{"formula": "ordered IrGe0.5Si0.5", "sg": "Fm-3m", "xc": "DFT-PBE", "remark": "doubtful: it includes the strain energy of another functional's geometry", "E_f [eV atom⁻¹]": -0.06}
{"formula": "B2 YIr", "sg": "Pm-3m", "xc": "DFT (LDA)", "E_f [eV atom⁻¹]": -0.78, "measured": "formation enthalpy = -132 kJ/mol (powder, direct synthesis calorimetry at 1473 K)"}
{"formula": "Ti2MoRu", "sg": "P4/mmm", "xc": "DFT-PBE", "E_f [eV atom⁻¹]": -0.42}
{"formula": "YAuGe", "sg": "P63mc", "xc": "DFT-PBEsol", "E_f [eV atom⁻¹]": -0.91}
{"formula": "ordered LiMg0.25Zn0.75As", "sg": "P-43m", "xc": "DFT-PBEsol", "E_f [eV atom⁻¹]": -0.55}
{"formula": "TaWMo2", "sg": "Cmm2", "xc": "DFT-r2SCAN", "E_f [eV atom⁻¹]": -0.07}
{"formula": "Nowotny–Juza LiCdAs", "xc": "PBEsol+D3", "E_f [eV atom⁻¹]": -0.49}
{"formula": "HfRuNiSi2", "sg": "I-4m2", "xc": "DFT-r2SCAN", "E_f [eV atom⁻¹]": -0.75}
{"formula": "CoNiSn2", "sg": "P4/mmm", "xc": "DFT (LDA)", "E_f [eV atom⁻¹]": 0.00}
{"formula": "NaCaAs", "sg": "P4/nmm", "xc": "DFT-PBEsol", "E_f [eV atom⁻¹]": -0.74}
{"formula": "TiWC", "sg": "P3m1", "xc": "revPBE", "E_f [eV atom⁻¹]": -0.49}
{"formula": "TiCoCu2", "sg": "P4mm", "xc": "DFT-PBEsol", "E_f [eV atom⁻¹]": -0.12}
{"formula": "LiRuIn2", "sg": "Fm-3m", "xc": "DFT-PBEsol", "E_f [eV atom⁻¹]": -0.16}
{"formula": "InAl2NAs2", "sg": "I-4m2", "xc": "DFT (LDA)", "E_f [eV atom⁻¹]": -0.43}
{"formula": "Zr2TaC3", "sg": "I4/mmm", "xc": "DFT (LDA)", "E_f [eV atom⁻¹]": -0.89}
{"formula": "LaAu2B2", "sg": "I4/mmm", "xc": "DFT-PBEsol", "E_f [eV atom⁻¹]": -0.12}
{"formula": "PbZnS2", "sg": "P-4m2", "xc": "SCAN", "remark": "doubtful: it includes the strain energy of another functional's geometry", "E_f [eV atom⁻¹]": -0.58}
{"formula": "TiVCN", "sg": "P3m1", "xc": "WC", "E_f [eV atom⁻¹]": -1.18}
{"formula": "TaWN", "sg": "P3m1", "xc": "DFT-r2SCAN", "E_f [eV atom⁻¹]": -0.37}
{"formula": "Nb2CSn MAX phase", "sg": "P63/mmc", "xc": "DFT-r2SCAN", "E_f [eV atom⁻¹]": -0.52}
{"formula": "LaRuSi3", "sg": "I4mm", "xc": "DFT-PBEsol", "E_f [eV atom⁻¹]": -0.77}
{"formula": "ZrNbC2", "sg": "Pmmn", "case": "(2,2) superlattice", "xc": "MACE-MPA-0 (machine-learned potential)", "E_f [eV atom⁻¹]": -0.73}
{"formula": "ordered Sc0.5In0.5N", "sg": "P3m1", "xc": "MS2", "remark": "doubtful: it includes the strain energy of another functional's geometry", "E_f [eV atom⁻¹]": -0.83}
{"formula": "Nb2RuC", "sg": "P63/mmc", "xc": "AM05", "remark": "doubtful: it includes the strain energy of another functional's geometry", "E_f [eV atom⁻¹]": -0.36}